URhSn (P-62m): theory against experiment

Lattice constant c. Calculations give 4.038 Å with PBEsol. Measurements give 3.996 Å (Fe2P type, powder, X-ray diffraction), 3.993 Å (Fe2P type, X-ray diffraction) and 3.983 Å (85 K, neutron powder diffraction).

Lattice constant a. Calculations give 7.213 Å with PBEsol. In the lab it is 7.365 Å (Fe2P type, X-ray diffraction) and 7.375 Å (Fe2P type, powder, X-ray diffraction).